Computed values

| formula | space group | system | functional | remark | result | observed |
|---|---|---|---|---|---|---|
| Ge1 Li2 Mg1 S2 Se2 | C2 | - | B3PW91 | - | enthalpy of mixing ΔH_mix from the I-4 end members Li2MgGeS4 and Li2MgGeSe4 5.266 meV per atom | - |
| Heusler NbCo2Al | Fm-3m | - | GGA-PBEsol | without LO-TO splitting | highest Γ-point phonon frequency 323 cm-1 | - |
| F4 Sb1 Tl1 | C2 | - | MACE-MPA-0 (machine-learned potential) | - | average volume per atom 23.4 Å3/atom | F4 Sb1 Tl1 (P21/c): volume 18.04 Å³/atom (diffraction) |
| Ru3 W1 | P4/mmm | - | rev-vdW-DF2 | - | lowest zone-centre optic mode frequency (negative when imaginary) 101.2 cm-1 | - |
| BaAu2Sb2 | P21/m | - | PET-OMat-S (machine-learned potential) | - | formation energy -0.61 eV/atom | - |
| HfTaAg | P4/nmm | - | HISS | - | DOS near E_F (about ±0.2 eV) 0.622 states/eV per atom | - |
| Br2 Ca1 Hg1 | R-3m | - | PET-OMat-S (machine-learned potential) | - | compression modulus 5 GPa | - |
| Al2 At2 Se1 Te1 | P-1 | - | r2SCAN+D4 | doubtful: it includes the strain energy of another functional's geometry | formation energy -0.78 eV/atom | - |
| Sn3GeTe4 | Pm | - | HSE | - | computed band gap 0.50 eV | - |
| Ir2 Ru1 Si2 | P-3m1 | - | r²SCAN | - | cell length a 3.973 angstrom; c-axis lattice parameter 5.115 angstrom; mass density 12.86 g/cc; nearest-neighbor distance averaged over all atoms 2.412 angstrom | - |
| B2 TiCo | - | (110) biaxial strain, ε_∥ = +3%, ε_⊥ = 0 | PET-OMat-S (machine-learned potential) | - | lowest zone-centre optic mode frequency (negative when imaginary) 183.8 cm-1 | - |
| Zr3S2Se4 | P-3m1 | -2% biaxial strain in the (0001) plane | rVV10+SOC | - | computed band gap 0.00 eV | - |
| Ba3Mg3SbAs2H3 | R3 | - | r²SCAN | - | ε_∞ (isotropic average) 7.384; n_∞ (orientational average) 2.717; optical anisotropy Δn (n_e − n_o) -0.116 | - |
| 2H-VTe2 | P6_3/mmc | at the lattice parameters of MoTe2 | HSE03 | - | maximum site-projected spin moment 1.420 μ_B | - |
| Fe2 Ga1 V1 | P4/mmm | - | HSE | - | average volume per atom 11.3 Å3/atom | - |
| Ga1 Ni2 Y1 | P6_3/mmc | - | GGA-PBEsol | without LO-TO splitting | highest Γ-point phonon frequency 255 cm-1 | - |
| In1 Ni2 | Fd-3m | - | TPSS | - | average volume per atom 13.6 Å3/atom | In1 Ni2 (P63/mmc): volume 12.97 Å³/atom (diffraction) |
| CdI2-type ZrTe2 | - | uniaxial strain ∥ [1-100]: +3% | DFT-LDA | - | DOS near E_F (about ±0.2 eV) 0.311 states/eV per atom; mean magnitude of the group velocity on the Fermi surface 4.028 10⁵ m/s; total energy per atom referenced to zero strain 5.744 meV per atom; axial stress under uniaxial loading (tensile positive) 2.154 GPa | - |
| As3 Bi1 Ga4 | P-43m | - | GGA-PBEsol | - | formation energy -0.17 eV/atom | - |
| Bi1 Br2 S2 Sb1 | P-1 | - | PET-OMAD-S+D3(BJ) (machine-learned potential) | - | average volume per atom 24.7 Å3/atom | - |
| H6 Na1 Os1 Y1 | F-43m | - | r²SCAN | - | total (electronic + ionic) dielectric constant 11.3 | - |
| Au1 Cu1 Hf1 Zn1 | F-43m | - | HSE | - | computed band gap 0.00 eV | - |
| Nb1 O6 Pb2 Ti1 | P4/mmm | (001) biaxial strain, ε_∥ = +2%, ε_⊥ = 0 | HISS | - | DOS near E_F (about ±0.2 eV) 0.212 states/eV per atom; total energy per atom referenced to zero strain 14.63 meV per atom; average in-plane stress (tensile positive) 8.878 GPa | - |
| As1 Cu3 K2 P1 Rb1 | R3m | - | r2SCAN+D4 | - | formation energy -0.37 eV/atom | - |
| Fe1 Ni2 Te4 | C2/m | biaxial ε_∥ = +3%, (001) plane | GGA-PBEsol | - | average volume per atom 19.9 Å3/atom | - |
| Al1 In1 Ti3 Zn1 | I4/mmm | - | r²SCAN | - | mass density 5.811 g/cc; nearest-neighbor distance averaged over all atoms 2.813 angstrom; cell length a 4.052 angstrom; c-axis lattice parameter 24.43 angstrom; average distance from Al to its 12 nearest neighbors 2.908 angstrom; average distance from In to its 12 nearest neighbors 2.908 angstrom | - |
| Ba3PdO4 | I4/mmm | - | r²SCAN | doubtful | electron band mass 0.58 m₀ | - |
| La1 O6 Sr1 Zr2 | I-42m | - | r²SCAN | - | mass density 6.005 g/cc; nearest-neighbor distance averaged over all atoms 2.202 angstrom; cell length a 5.756 angstrom; c-axis lattice parameter 8.428 angstrom; Zr-site bond length averaged over the 6 nearest neighbours 2.107 angstrom | - |
| Au1 C1 Mn1 Sc2 | P4/mmm | at 2 GPa | GGA-PBEsol | not the ground state | computed band gap 0.00 eV | - |
| Ge2 Pb1 Pt3 Ti3 | I-4m2 | - | WC | - | computed direct gap E_g,dir 0.988 eV | - |
| Ga1 Nb1 | Cmcm | - | GGA-PBEsol | - | S-wave velocity of the polycrystalline material 3.108 km s⁻¹; Debye characteristic temperature from elastic data 408.6 K | - |
| Al2 Ca1 Ge2 | P-3m1 | - | rev-vdW-DF2 | without LO-TO splitting | highest Γ-point phonon frequency 297 cm-1 | - |